Simulation summary

Compound & Space group & Case & Theory & Remark & Result & measured \\
\hline
Sc$_2$InGaN$_4$ & P4/mmm & - & MACE-MPA-0 (machine-learned potential) & - & volume 11.6 Å³ per atom & - \\
orthorhombic PtSi & Pnma & - & PBE & - & lattice constant a 5.656 Å; lattice constant b 3.635 Å; lattice constant c 5.985 Å & a = 5.577 Å (diffraction, on the paper's own axes) \\
ThNi$_2$ & Fd-3m & neutral V$_{\mathrm{Th}}$ defect, 24-atom supercell, Th-rich conditions & PET-OMat-S (machine-learned potential) & - & defect formation energy -1.46 eV & - \\
(010) In$_4$AlSb$_5$ surface & Cm & 4.6 Å thick film & r²SCAN & - & ionization potential 5.08 eV & - \\
InTaS$_2$Se$_2$ & Pm & 2D slab, 1-layer-thick film & HSE06 & doubtful & electron affinity 5.23 eV & - \\
(0001) GaAlO$_3$ surface & R-3 & 13.3 Å thick film & PBEsol & - & ionization potential 6.65 eV & - \\
NaIn & Pm-3m & (110) surface, 13.4 Å film & PBE & - & mean distance to the nearest neighbour 3.267 Å; distance between the film's outermost nuclei 12.00 Å; shortest distance between two atoms 3.191 Å & - \\
NbSi$_3$C$_4$ & P3m1 & neutral V$_{\mathrm{C}}$ defect (site 2 of 4), 32-atom host supercell, chemical potentials taken from the elemental phases & MACE-MPA-0 (machine-learned potential) & - & defect formation energy 1.98 eV & - \\
Mg2CdZnS2O2 & Pm & - & HSE03 & - & theoretical band gap 2.33 eV & - \\
(10-10) NbMnGe surface & P-62m & 5.5 Å thick film & MACE-MPA-0 (machine-learned potential) & - & surface energy 2.00 J/m² & - \\
(010) TiGeO$_4$ surface & Cmmm & 9.6 Å thick film & LDA & doubtful: it includes the strain energy of another functional's geometry & surface energy 1.44 J/m² & - \\
Ga$_2$LaYO$_6$ & R32 & - & LAK & doubtful: it includes the strain energy of another functional's geometry & energy of mixing from GaYO3 and GaLaO3 in the R-3c structure 12.40 meV/atom & - \\
Pb₈TeSSe₆ & P2/m & - & GFN1-xTB (tight binding) & - & bulk modulus 98 GPa & - \\
SrSiN$_2$ & P2$_1$/c & - & PBEsol & - & theoretical smallest direct gap 3.050 eV & band gap = 4.2 eV (powder, diffuse reflectance) \\
(100) TiMoSi$_2$ surface & Pmn2$_1$ & 7.9 Å thick film & PBEsol & - & mean distance to the nearest neighbour 2.431 Å; distance between the film's outermost nuclei 5.958 Å; shortest distance between two atoms 2.341 Å & - \\
α-Sn & Fd-3m & - & PBEsol & - & density of states within about 0.4 eV of the Fermi level 0.088 states/eV per atom; shear modulus (Hill average) 21.86 GPa; Young's modulus (Hill average) 55.82 GPa; elastic constant C11 62.11 GPa; elastic constant C12 31.38 GPa; elastic constant C44 27.69 GPa & C11 = 69 GPa (inelastic neutron scattering), C12 = 29 GPa (diamond), C44 = 36.2 GPa (gray tin); Sn (I41/amd): shear modulus = 20 GPa; Sn (tetragonal (white tin), I41/amd): Young's modulus = 53 GPa \\
Si$_6$CGe$_5$ & P3m1 & neutral V$_{\mathrm{Ge}}$ defect (site 1 of 5), supercell size: 36 atoms & optB86b-vdW & - & density of states within about 0.4 eV of the Fermi level 0.219 states/eV per atom & - \\
SrCaCu$_2$O$_4$ & P4/mmm & - & PBE+D3(BJ) & - & density of states within about 0.4 eV of the Fermi level 0.174 states/eV per atom & - \\
ZnIn$_2$S$_4$ & I4$_1$/amd & Li$_{\mathrm{Zn}}$ defect, 1 out of 4 & PBEsol & - & substitution energy 0.13 eV & - \\
InCr$_3$O$_4$Cl$_4$ & Pmm2 & - & r2SCANh & - & net moment 0.75 μB per atom & - \\
Si$_4$C$_3$Sn & Cm & - & MACE-MPA-0 (machine-learned potential) & - & volume 14.3 Å³ per atom & - \\
ZnAl6 & R-3m & Fe substituting for Al (site 1 of 3), 1 in 24 & PBE & - & lattice constant a 2.840 Å; lattice constant c 47.93 Å; mean distance from the doped site to its 12 nearest neighbours 2.776 Å; change in volume per atom -2.245 % & - \\
β-GaS & - & 2D slab, thickness of 3 layers & LDA & - & hole mass (harmonic mean over directions) 5.372 m_e & - \\
InGaSe$_2$ & - & 2D slab & PBEsol & - & lattice constant a 3.863 Å; lattice constant b 6.687 Å; mean distance to the nearest neighbour 2.554 Å; height between the outermost atoms 5.094 Å; mean distance from Se to its 3 nearest neighbours 2.556 Å & - \\